| Crystal | Symmetry | System | lab value | Functional | Remark | Result |
|---|---|---|---|---|---|---|
| orthorhombic Ag<sub>2</sub>SbScSe<sub>4</sub> | No. 40 | - | - | EV93 | - | average electron effective mass 0.91 m0 |
| triclinic C<sub>12</sub>H<sub>10</sub>Br<sub>2</sub>CdN<sub>2</sub>O<sub>4</sub> | No. 2 | in the C<sub>12</sub>H<sub>10</sub>Cl<sub>2</sub>CdN<sub>2</sub>O<sub>4</sub> lattice | - | OFR2 | - | calculated electronic band gap 2.14 eV |
| hexagonal barium digermanide | No. 191 | - | - | rVV10+SOC | - | E<sub>f</sub> -0.51 eV per atom |
| NbWCN | P3m1 | at 6 GPa | - | r2SCAN | - | atomic volume 10.6 A^3/atom |
| α-PbO2-type SnO2 | Pbcn | -1.2% uniaxial strain along [001] | - | TASK | - | median of the optical transition energies 11.42 eV |
| monoclinic CaLaTe<sub>4</sub>Y<sub>2</sub> | No. 10 | uniaxial [001] strain of +1.6%, laterally clamped | - | r2SCAN | - | ⟨d<sub>NN</sub>⟩ 3.127 angstrom; shortest Y–X distance (X in the first shell) 3.085 angstrom; longest Y–X distance (X = first-shell neighbor) 3.165 angstrom |
| trigonal FeIKO<sub>6</sub> | No. 149 | under an applied pressure of 5 GPa | - | SCAN+rVV10 | - | magnetic moment per atom 0.22 μB per atom |
| tetragonal AlMo<sub>3</sub>Pt<sub>12</sub> | No. 123 | - | - | r2SCAN | - | mean density of states in a window of roughly ±0.4 eV centred on E<sub>F</sub> 0.723 states/eV per atom; spin polarisation of the electronic states near the Fermi level 44.67 %; largest local spin magnetic moment μ<sub>spin</sub> 1.817 μB |
| Ti4Ni4GeSi3 | Pm | +0.5% uniaxial strain along [100] | - | PET-OMat-S (machine-learned potential) | - | atomic volume 13.4 A^3/atom |
| orthorhombic Co<sub>3</sub>Mo<sub>2</sub>Si<sub>4</sub> | No. 44 | under biaxial strain of +3.6% in the (001) plane | - | MACE-MPA-0 (machine-learned potential) | - | atomic volume 14.5 A^3/atom |
| hexagonal Mg<sub>2</sub>O<sub>5</sub>Sc<sub>2</sub> | No. 194 | -4.5% [1-100] uniaxial strain | - | HSE06 | - | calculated direct band gap 5.103 eV; total energy per atom referenced to zero strain 11.73 meV atom⁻¹; tension-positive uniaxial stress -6.305 GPa |
| trigonal Al<sub>2</sub>Te<sub>5</sub>Zn<sub>2</sub> | No. 164 | - | - | rev-vdW-DF2 | - | E<sub>f</sub> -0.31 eV per atom |
| VGe2 | Fddd | - | - | PBEsol | - | atomic volume 14.3 A^3/atom |
| cubic Ba<sub>2</sub>CrNbO<sub>6</sub> | No. 225 | +1.6% [111] uniaxial strain | - | WC | not the ground state; doubtful | harmonic mean of the directional hole effective masses 2.801 m0 |
| Ge4Zn2O4Br3Cl | P1 | - | - | GW (G₀W₀@HSE06) | - | calculated direct band gap 3.983 eV |
| orthorhombic Ba<sub>3</sub>O<sub>9</sub>Ti<sub>2</sub>Zr | No. 38 | - | - | PBEsol | - | atomic volume 13.2 A^3/atom |
| SiGeS4 | P1 | - | - | PBEsol | - | average electron effective mass 0.98 m0 |
| orpiment (arsenic trisulfide) | - | -2.4% [001] uniaxial strain | unstrained As2S3 (monoclinic alpha (orpiment), P21/c): band gap = 2.7 eV (optical absorption) | HSE06+D3(BJ) | - | calculated electronic band gap 2.73 eV |
| Zr3TiSe8 | Cmmm | - | - | PET-OMat-S (machine-learned potential) | - | atomic volume 26.0 A^3/atom |
| cubic CoNi<sub>5</sub>Te<sub>8</sub> | No. 216 | - | - | r2SCAN | - | mean density of states in a window of roughly ±0.4 eV centred on E<sub>F</sub> 0.600 states/eV per atom |
| triclinic C<sub>2</sub>H<sub>8</sub>ClN<sub>5</sub>O | No. 2 | uniaxial [001] strain of -4.5%, laterally clamped | - | rVV10 | - | calculated direct band gap 4.253 eV |
| trigonal Al<sub>3</sub>Ga<sub>2</sub>InP<sub>6</sub> | No. 156 | - | - | r2SCAN | - | atomic volume 21.2 A^3/atom |
| rhombohedral As<sub>2</sub>S<sub>2</sub>Se | No. 160 | under biaxial strain of -0.5% in the (0001) plane | - | rev-vdW-DF2 | - | average electron effective mass 0.19 m0 |
| trigonal Hg<sub>2</sub>SSe<sub>3</sub>Zn<sub>2</sub> | No. 156 | under biaxial strain of +0.8% in the (0001) plane | - | GAM | - | total energy per atom referenced to zero strain 0.682 meV atom⁻¹; average in-plane stress (tensile positive) 0.616 GPa |